Task: estimate the r2SCAN+rVV10 result for CaAu3Ge (space group P4/nmm, No. 129).
Answer: density 11.39 g/cm^3, E_hull (compound itself excluded from the hull) 30 meV atom⁻¹, atomisation energy per atom 4.01 eV/atom and density of states at the Fermi level 0.43 per eV per atom

Q: What does r2SCAN give for Ba2Rh2Sn (space group Immm, No. 71)?
A: The magnetization M is 0.00 μB/atom.

Q: What does r2SCAN give for the (120) surface plane of CaYZn10 (space group Pmmm, No. 47)?
A: The surface energy per unit area is 1.15 J/m2.

Q: What does HSE06 give for Y2AgTe (space group R-3m, No. 166)?
A: The formation energy from the elements is -0.82 eV/atom.

Q: What does r2SCAN give for Hf5N2 (space group C2/c, No. 15)?
A: The magnetization M is 0.00 μB/atom.

Task: estimate the r2SCAN result for the (102) surface plane of SrCoGa4 (space group Pmma, No. 51) (non-spin-polarized).
Answer: work function φ 3.63 eV

Q: What does Boltzmann equation in r2SCAN+U give for Cu2MgO3 (space group Pmmn, No. 59) (remark: without scattering by spins)?
A: The lattice thermal conductivity anisotropy κ_max/κ_min at room temperature (r2SCAN+U, BTE) is 1.68, the lattice thermal conductivity along the least conductive direction at room temperature (BTE, r2SCAN+U) is 14.23 W/m-K and the average κ_lat (r2SCAN+U, 300 K) is 18.65 W/m-K.

Q: What does Boltzmann equation in the hybrid HSE06 give for YScO2(O2) (space group Cm)?
A: The wave-like tunneling fraction of κ_L at room temperature from the Boltzmann transport equation with HSE06 is 2.09 %, the ratio of maximum to minimum directional lattice thermal conductivity at room temperature from the Boltzmann transport equation with HSE06 is 1.26, the κ_L along the lowest-κ direction at room temperature (HSE06, BTE) is 10.18 W/m-K, the avg. phonon linewidth/frequency (300 K, BTE, HSE06) is 1.70 %, the average κ_L at room temperature (HSE06, BTE) is 11.47 W/m-K and the average lattice thermal conductivity at room temperature for a grain size of 20 nm (HSE06) is 4.9 W/m-K.

Task: estimate the r2SCAN result for ordered In0.5Ga0.5O (space group Ima2, No. 46).
Answer: formation energy from the elements -1.54 eV/atom

Task: estimate the r2SCAN+rVV10 result for Zn3Mn9O16 (space group P-4m2, No. 115).
Answer: density 5.23 g/cm^3, E_hull (compound itself excluded from the hull) 1 meV atom⁻¹ and atomisation energy per atom 4.98 eV/atom

Q: What does HSE06 give for GeSeS (space group P21/c)?
A: The magnetization M is 0.00 μB/atom.

Q: What does PBE0 give for columbite MgNb2O6?
A: The calculated band gap is 6.07 eV.
In the lab, it shows an optical gap of 4.2 eV (single crystal, 15 K, optical absorption edge).

Task: estimate the r2SCAN+rVV10 result for SrThBr6 (space group Pmma, No. 51).
Answer: density 5.57 g/cm^3, E_hull (compound itself excluded from the hull) 32 meV atom⁻¹ and atomisation energy per atom 4.26 eV/atom

Task: estimate the Meep, on r2SCAN with the gap of HSE06 result for TlSr2BiO6 (space group C2/m, No. 12).
Answer: wire-grid polarization extinction ratio (PER) at 248 nm 10.7 dB and wire grid polariser transmission at 248 nm 65 %

Task: estimate the r2SCAN result for ordered ZnSn0.5Si0.5P2 (space group I-4, No. 82).
Answer: ε_elec from r2SCAN 9.91

Task: estimate the r2SCAN result for RuAl2 (space group I4/mmm, No. 139).
Answer: average volume per atom 13.7 Å³/atom

Task: estimate the r2SCANh result for Ga4SnO8 (space group C2/m, No. 12).
Answer: average volume per atom 11.4 Å³/atom

Q: What does r2SCANh give for Ag3Cu3P2S8 (space group P1, No. 1)?
A: The calculated direct band gap is 2.37 eV, the calculated electronic band gap E_g with SOC included is 2.24 eV, the density is 4.49 g/cm^3 and the E_hull (compound itself excluded from the hull) is 6 meV atom⁻¹.
Experimentally, Ag1.5Cu1.5PS4 (alloy, Pmn21) has a band gap of 2.37 eV (diffuse reflectance).

Task: estimate the r2SCAN+rVV10 result for Cr2TiTe4 (space group C2/m).
Answer: calculated band gap 0.00 eV

Q: What does rev-vdW-DF2 give for Bi2SnSe4 (space group R-3m, No. 166)?
A: The density is 7.08 g/cm^3 and the E_hull (compound itself excluded from the hull) is -1 meV atom⁻¹.

Task: estimate the HSE06 result for ordered AlSb0.5As0.5 (space group I-42d, No. 122).
Answer: calculated direct band gap 1.83 eV

Task: estimate the HSE06 result for AlSiO3 (space group P-31m, No. 162).
Answer: lattice thermal conductivity κ_a at room temperature (Boltzmann transport, HSE06 hybrid functional) 94.86 W/m-K, κ_L along b at room temperature (BTE, HSE06) 94.86 W/m-K, BTE-predicted c-direction phonon thermal conductivity κ_ph at room temperature in HSE06 43.91 W/m-K, phonon mean free path at 50% cumulative lattice thermal conductivity at room temperature (BTE, HSE06) 234.8 nm, orientation-averaged phonon thermal conductivity at room temperature excluding phonon-isotope scattering (BTE with the HSE06 hybrid functional) 78.28 W/m-K and fraction of the scattering of heat-carrying phonons arising from four-phonon (4ph) processes in an HSE06 Boltzmann transport calculation at room temperature 1.7 %

Q: What does r2SCAN+rVV10, from the Fermi surface give for YPt3Ge (space group P4mm)?
A: The directionally averaged Drude plasma energy is 4.83 eV.

Q: What does r2SCAN give for ZrTa2C3 (space group P-3m1, No. 164)?
A: The width of the photon-energy range with indefinite permittivity is 0.00 eV, the C* value in CIELAB colour space is 24, the CIELAB lightness is 66, the a* (CIE 1976 L*a*b*) is 19, the CIELAB b* is 15 and the minimum plasma frequency over polarization directions is 6.28 eV.